Simulation summary

Task: estimate the hybrid DFT (HSE06) result for rhombohedral Ir<sub>3</sub>TeBr<sub>7</sub> (space group R3m, rhombohedral).
Answer: calculated min. direct gap 2.03 eV

Q: What does hybrid DFT (HSE06) give for orthorhombic Na<sub>5</sub>TlO<sub>4</sub> (space group P2<sub>1</sub>2<sub>1</sub>2, orthorhombic)?
A: The calculated min. direct gap is 2.30 eV.

Task: estimate the DFT (r2SCAN) result for rhombohedral NaGeB<sub>3</sub> (space group R-3m, rhombohedral).
Answer: calculated min. direct gap 3.13 eV

Task: estimate the hybrid DFT (HSE06) result for monoclinic ZrNF (space group P2<sub>1</sub>/c, monoclinic).
Answer: calculated min. direct gap 3.75 eV, volumetric mass density 5.45 g/cm³ and energy relative to the most stable decomposition products -95 meV/atom

Task: estimate the DFT-PBE result for monoclinic Mn<sub>2</sub>FeF<sub>6</sub> (space group C2/m, monoclinic).
Answer: calculated min. direct gap 0.41 eV

Q: What does hybrid DFT (HSE06) give for CuAuI2 (space group I-42d)?
A: The calculated min. direct gap is 1.52 eV.

Task: estimate the r2SCAN+rVV10 result for tetragonal RbAlGe<sub>3</sub>O<sub>8</sub> (space group P4<sub>2</sub>/m, tetragonal).
Answer: calculated min. direct gap 4.11 eV

Task: estimate the r2SCANh result for tetragonal KLaF<sub>4</sub> (space group I4<sub>1</sub>/amd, tetragonal).
Answer: calculated min. direct gap 8.81 eV, volumetric mass density 4.15 g/cm³ and energy relative to the most stable decomposition products 22 meV/atom

Q: What does DFT (r2SCAN) give for orthorhombic CaU<sub>2</sub>O<sub>6</sub> (space group Immm, orthorhombic)?
A: The calculated min. direct gap is 0.54 eV.

Task: estimate the hybrid DFT (HSE06) result for orthorhombic TlHgBr<sub>3</sub> (space group Pnma, orthorhombic).
Answer: calculated min. direct gap 2.92 eV

Task: estimate the DFT (r2SCAN) result for tetragonal SrLaTiMoO<sub>6</sub> (space group I-4, tetragonal).
Answer: calculated min. direct gap 0.84 eV

Task: estimate the hybrid DFT (HSE06) result for NaBiW2O8 (space group I-4).
Answer: calculated min. direct gap 4.82 eV and volumetric mass density 7.53 g/cm³
As measured, NaBiW2O8 (alloy, I41/a) has a band gap of 3.5 eV (300 K, optical transmission).

Task: estimate the DFT-PBE result for orthorhombic Li<sub>2</sub>B<sub>2</sub>S<sub>5</sub> (space group Cmcm, orthorhombic).
Answer: calculated min. direct gap 2.38 eV

Q: What does DFT-PBE give for PbCl4 (space group Pmmn)?
A: The calculated min. direct gap is 2.21 eV.

Q: What does hybrid DFT (HSE06) give for brucite-type Cd(OH)<sub>2</sub>?
A: The calculated min. direct gap is 3.85 eV.

Q: What does r2SCAN+rVV10 give for orthorhombic Na<sub>2</sub>ZnCl<sub>4</sub> (space group Pnma, orthorhombic)?
A: The calculated min. direct gap is 5.29 eV.